Calculated properties

r2SCAN+D3(BJ) gives La₂GeBr₂ (P3̄m1) (+1.12% shear strain between [1-100] and [11-20]) a theoretical band gap of 0.55 eV.
LDA predicts that D022 VAl3 (I4/mmm) has a density of states within about 0.2 eV of the Fermi level of 0.247 states/eV per atom and a mean Fermi velocity of 2.060 10⁵ m/s.
PBEsol+DMFT gives InVNbC (P3̄m1) a largest lasting moment of a d shell in the paramagnet of 0.219 μB, a largest instantaneous moment of a d shell of 1.821 μB and a mass enhancement of the quasiparticles of 1.199.
rev-vdW-DF2 gives Pt₃Sn₂S₄Se₆ (P3m1) a density of 7.270 g/cm³, a mean distance to the nearest neighbour of 2.558 Å, a lattice constant a of 3.742 Å, a lattice constant c of 26.84 Å and a mean distance from the Sn site to its 6 nearest neighbours of 2.640 Å.
rev-vdW-DF2 predicts that MoSnNb₂Se₈ (Pmm2) has a theoretical band gap of 0.00 eV.
RPA@r2SCAN predicts that CaNaSb (F4̄3m) has a formation energy of -0.91 eV per atom.
In experiments on unstrained PbO2 (Pbcn), the volume is 13.49 Å³/atom (diffraction). LDA gives alpha-PbO₂ (-0.8% uniaxial strain along [100]) (remark: doubtful: it relaxed to a cell whose proportions differ from the given one's by over 8%) a volume of 13.0 Å³ per atom.
PBEsol predicts that SnBa₂GeO₆ (P4/mmm) has a lowest optical phonon at the zone centre (negative if imaginary) of 33.70 cm⁻¹.
revPBE0 predicts that Bi₂O₂Se (I4/mmm) has a theoretical smallest direct gap of 2.931 eV.
GW (G0W0 from PBE) predicts that InAlLa₂O₆ (R3̄) has a theoretical band gap of 5.98 eV.
In the lab, unstrained CdTe (F-43m) shows a band gap of 1.44 eV (298 K). PBEsol predicts that cinnabar CdTe (P3121) (+1.2% shear strain between [11-20] and [0001]) (remark: doubtful: the gap is so narrow that the bands may be crossed or inverted) has a theoretical band gap of 0.12 eV.
rev-vdW-DF2 predicts that Pt₄SnS₇Se₃ (P3m1) has a formation energy of -0.43 eV per atom.
Experiment gives unstrained La2NiO4 (K2NiF4 type, I4/mmm) a band gap of 4.0 eV. PBEsol predicts that La2NiO4 (I4/mmm) (+3.6% shear strain between [100] and [001]) (remark: not the ground state) has a theoretical band gap of 0.00 eV.
HSE06 gives GaAlBe₂Si₂N₆ (P1) an electron effective mass of 0.38 electron masses.
HSE06 gives NaCs₂NF₆ (Fm3̄m) (remark: doubtful) a hole mass (harmonic mean over directions) of 6.694 m_e.
PET-OMAD-S (machine-learned potential) predicts that Ga₃ZnAu₂ (P4̄m2) has an energy relative to the Pn-3m order of 5.055 meV/atom.
LDA gives GaCuSi₂O₆ (R3) a theoretical smallest direct gap of 0.889 eV.
rev-vdW-DF2 predicts that beta-V₂O₅ (-1% biaxial strain in the (001) plane) (remark: doubtful) has an electron effective mass of 1.00 electron masses.
SevenNet-0+D3(BJ) (machine-learned potential) gives beta-O (R3̄m) (-2% biaxial strain in the (0001) plane) (remark: doubtful: it relaxed to a cell whose proportions differ from the given one's by over 8%) an energy relative to the unstrained cell of 1.350 meV/atom and a mean in-plane stress, positive in tension of -0.564 GPa.
OFR2 gives VCo3B2 (P6/mmm) a density of states within about 0.2 eV of the Fermi level of 0.755 states/eV per atom.
r²SCAN predicts that FeVMn₄Si₂N₂ (I422) (remark: doubtful: it includes the strain energy of another functional's geometry) has a formation energy of -0.33 eV per atom.
DSH gives SeO₂ (P2₁) a theoretical smallest direct gap of 5.497 eV.
Experiment gives Ca3GeO (Imma) a band gap of 0.8 eV (powder, diffuse reflectance). HSE06 gives cubic antiperovskite Ca₃GeO (Pm3̄m) a theoretical smallest direct gap of 0.495 eV, a shear modulus (Hill average) of 54.69 GPa, a Young's modulus (Hill average) of 127.0 GPa, an elastic constant C11 of 134.7 GPa, an elastic constant C12 of 26.43 GPa and an elastic constant C44 of 55.05 GPa.
PBEsol gives CuNi₂Ir₃ (P4mm) a density of states within about 0.2 eV of the Fermi level of 1.437 states/eV per atom.
r²SCAN predicts that SnZr₃HfO₁₀ (R3m) has an electron effective mass of 2.17 electron masses.
PBEsol predicts that Mg2ZnSn3O6 (Cm) has a volume of 16.6 Å³ per atom.
MN15-L predicts that CsIrF6 (R-3m) (+1.5% uniaxial strain along [0001], other dimensions held) (remark: doubtful: the average over energy may be far from the value at the Fermi level itself, and can even change the other way) has a density of states within about 0.2 eV of the Fermi level of 0.651 states/eV per atom.
PBEsol predicts that BiBa₂H (P4/nmm) has an electron effective mass of 0.16 electron masses.
HSE06 gives SrIn₄As₂ (R3̄m) (on the lattice of Li4SrAs2) a theoretical band gap of 0.00 eV.
r²SCAN predicts that Co₄MoSc₃ (P4/mmm) has a volume of 15.0 Å³ per atom.
PET-OMAD-S (machine-learned potential) predicts that GaTi₄C₃ MAX phase (-2% biaxial strain in the (0001) plane) has a volume of 11.3 Å³ per atom.
HSE06 gives Zr₆CSb (R3̄) an elastic constant C33 of 208.6 GPa, an elastic constant C44 of 59.12 GPa, a Poisson's ratio (Hill average) of 0.275, a longitudinal speed of sound in a polycrystal of 5.421 km/s, a transverse speed of sound in a polycrystal of 3.020 km/s and an elastic Debye temperature of 363.8 K.